Computed values

Calculations on ditantalum pentoxide (Ta2O5) [C2/m, #12] with DFT-HSE06 yield a calculated smallest direct gap of 4.904 eV. In experiments on Ta2O5 (Amm2), the band gap is 4.0 eV (powder, diffuse reflectance).